DFT results

dmitryivanovite (CaAl$_{2}$O$_{4}$) was studied in r²SCAN, where its degree of cancellation of the positive thermal expansivity contribution by negative-γ phonon modes at T = 300 K (r2SCAN meta-GGA) equals 0.00 % and its direction-averaged CLTE at 300 K (full QHA with r2SCAN) equals 9.3 10⁻⁶/K. When it is measured, the linear thermal expansion coefficient is 6.8 10⁻⁶/K (273 to 1473 K).

Cu2Ag6Zn3Si2 [Pmma] was studied in r²SCAN, where its degree of cancellation of the positive thermal expansivity contribution by negative-γ phonon modes at T = 300 K (r2SCAN meta-GGA) equals 0.00 %, its direction-averaged CLTE at 300 K (full QHA with r2SCAN) equals 23.9 10⁻⁶/K and its thermal expansion mismatch (r2SCAN mean α$_{L}$ at 300 K vs. 21 × 10⁻⁶/K) equals 0.8 10⁻⁶/K.

Within r²SCAN, MgAl$_{2}$O$_{4}$ spinel is found to have a degree of cancellation of the positive thermal expansivity contribution by negative-γ phonon modes at T = 300 K (r2SCAN meta-GGA) of 2 % and a direction-averaged CLTE at 300 K (full QHA with r2SCAN) of 5.8 10⁻⁶/K. Experiment gives it a linear thermal expansion coefficient of 8.1 10⁻⁶/K (293 to 793 K, X-ray powder diffraction).

GdB$_{2}$ [P6/mmm] was studied in r²SCAN, where its degree of cancellation of the positive thermal expansivity contribution by negative-γ phonon modes at T = 300 K (r2SCAN meta-GGA) equals 0.00 % and its direction-averaged CLTE at 300 K (full QHA with r2SCAN) equals 7.5 10⁻⁶/K.